Simulation summary

compound  symmetry  method  remark  calculated band gap [eV]  measured
rhombohedral barium titanium oxide  R3m, #160  DFT-HSE06  -  4.11  BaTiO3 (P4mm): band gap = 3.2 eV
rhombohedral Co3Te8  R-3, #148  r2SCAN+rVV10  -  0.00  -
tetragonal HgZn3Te4  I-42m, #121  DFT-HSE06  -  1.63  -
ZrOSe  P213  an optimally tuned hybrid with spin-orbit coupling  -  3.08  -
monoclinic Ca3Ge2P4  P21/c, #14  DFT-r2SCAN  -  1.00  -
chalcopyrite cadmium silicon diarsenide  -  an optimally tuned hybrid with spin-orbit coupling  -  1.50  band gap = 1.6 eV
cubic MgCd3Se4  P-43m, #215  r2SCAN+rVV10  -  1.56  -
BaDy2O4  Pnma  DFT-HSE06  4f levels left out  4.75  -
rhombohedral Er2CS  R-3m, #166  r2SCAN+rVV10  4f levels left out  0.00  -
RbMoSbO6  Ima2  DFT-HSE06  -  3.91  -
rhombohedral CuSiAsS  R3m, #160  DFT-HSE06  -  0.99  -
monoclinic K3Cd2SbO6  C2/m, #12  DD-r2SCANH with spin-orbit coupling  -  4.68  -
cubic Ag6MnTaSe8  F-43m, #216  DFT-r2SCAN  -  0.22  -
rhombohedral Ba2Zr7O16  R-3, #148  an optimally tuned hybrid with spin-orbit coupling  -  6.05  -
trigonal bismuth telluride iodide  P3m1, #156  G0W0 with spin-orbit coupling  -  0.72  band gap = 0.38 eV
tetragonal LaHfPd6  P4/mmm, #123  DFT-r2SCAN  -  0.00  -
monoclinic Cu2ZnSiTe3S  Cm, #8  DFT-HSE06  -  1.12  -
orthorhombic Hf2CdN  Cmcm, #63  DFT-r2SCAN  -  0.00  -
Magnéli phase tetravanadium heptoxide  -  DFT-HSE06  -  0.87  band gap = 0.15 eV
tetragonal Ta8Tc  I4/mmm, #139  r2SCAN+rVV10  -  0.00  -
rhombohedral BaTa2O3(PO4)2  R-3c, #167  DFT-HSE06  -  4.97  -
orthorhombic Ba2Lu2O5  Ima2, #46  DFT-HSE06  -  3.80  -
RbNaTa2O6  Fm-3m  DD-RSH-CAM with spin-orbit coupling  -  4.50  -
Ruddlesden–Popper Sr3Ti2O7  -  DFT-HSE06  -  3.47  band gap = 3.2 eV (layered perovskite)
trigonal GaAlN2  P3m1, #156  DD-r2SCANH with spin-orbit coupling  -  4.93  -
ScIr2B2  Fddd  DFT-r2SCAN  -  0.00  -
tetragonal MgHfN2  I41/amd, #141  r2SCAN+rVV10  -  1.15  -
orthorhombic Na2PdS2  Cmc21, #36  DFT-HSE06  -  2.03  -
tetragonal BaCaZr2O6  I4mm, #107  DFT-HSE06  -  4.89  -
MgGa2SnN4  Pmn21  G0W0 with spin-orbit coupling  -  2.84  -
monoclinic Ta3Te4Se2  C2/m, #12  r2SCAN+rVV10  -  0.00  -
tetragonal BaGdPd4Si4  P4/mmm, #123  DFT-r2SCAN  -  0.00  -